Calculated properties

NaI (space group Fm-3m) / LAK / modulus of elasticity in shear (isotropic): 11.1 GPa / isotropic Young's modulus: 27.9 GPa / isotropic Poisson ratio ν: 0.260 / second-order elastic constant C11: 37.3 GPa / second-order elastic constant C12: 10.4 GPa / second-order elastic constant C13: 10.4 GPa; vs experiment: shear modulus 8.6 GPa (rock salt, single crystal, 295 K, Hill average of single-crystal constants, ultrasonic pulse), Young's modulus 22 GPa, Poisson's ratio 0.28 (single crystal, 300 K, isotropic average of handbook single-crystal elastic constants), C11 29.3 GPa (single crystal), C12 9 GPa (cubic, single crystal, 298 K)